First-principles data

Compound	Symmetry	Theory	Result	measured
Cs3PrHo2S6	C2/m	r2SCAN+rVV10 shifted to the HSE06 gap	long-wavelength limit of the optical refractive index n∞ 2.18; optical dielectric constant 4.74; optical constant n at 589 nm 2.28; zero-frequency electronic birefringence Δn(0) 0.064; Δn(589 nm) 0.081; Abbe coefficient 15	-
LiNdP4N8	#62	r2SCAN shifted to the HSE06 gap	long-wavelength limit of the optical refractive index n∞ 2.04; optical dielectric constant 4.17; optical constant n at 589 nm 2.08; zero-frequency electronic birefringence Δn(0) 0.024; Δn(589 nm) 0.028; Abbe coefficient 41	-
hardystonite (Ca2ZnSi2O7)	-	r2SCAN shifted to the HSE06 gap	long-wavelength limit of the optical refractive index n∞ 1.66; optical dielectric constant 2.77; optical constant n at 589 nm 1.68; zero-frequency electronic birefringence Δn(0) 0.007; Δn(589 nm) 0.007; Abbe coefficient 64	refractive index 1.6624 (hardystonite, at 589 nm, along c)
strontium bismuth chromium oxide Sr2BiCrO6	#12	r2SCAN+U shifted to the HSE06 gap	long-wavelength limit of the optical refractive index n∞ 2.20; optical dielectric constant 4.86; optical constant n at 589 nm 2.40; zero-frequency electronic birefringence Δn(0) 0.047; Δn(589 nm) 0.091; direct absorption onset at α = 1 μm⁻¹ 2.30 eV	-
Cu5Cr2O2(PO4)4	#5	r2SCAN+U shifted to the HSE06 gap	long-wavelength limit of the optical refractive index n∞ 1.90; optical dielectric constant 3.60; optical constant n at 589 nm 1.97; zero-frequency electronic birefringence Δn(0) 0.129; Δn(589 nm) 0.157; Abbe coefficient 13	-
InAtBr	#8	r2SCAN+rVV10 shifted to the HSE06 gap	long-wavelength limit of the optical refractive index n∞ 2.27; optical dielectric constant 5.14; optical constant n at 589 nm 2.45; zero-frequency electronic birefringence Δn(0) 0.328; Δn(589 nm) 0.463; Abbe coefficient 7.9	-
calcium tantalum oxide CaTa2O6	#225	r2SCAN shifted to the HSE06 gap	long-wavelength limit of the optical refractive index n∞ 2.09; optical dielectric constant 4.36; optical constant n at 589 nm 2.15; Abbe coefficient 23; direct absorption onset at α = 1 μm⁻¹ 4.36 eV; theoretical absorption onset relative to the band gap 0.76 eV	-
BaB4O7	Pmn21	r2SCAN shifted to the HSE06 gap	long-wavelength limit of the optical refractive index n∞ 1.74; optical dielectric constant 3.03; optical constant n at 589 nm 1.75; zero-frequency electronic birefringence Δn(0) 0.002; Δn(589 nm) 0.002; Abbe coefficient 97	BaB4O7 (P21/c): refractive index 1.666 (powder, at 589 nm, greatest principal value, grain immersion in white light)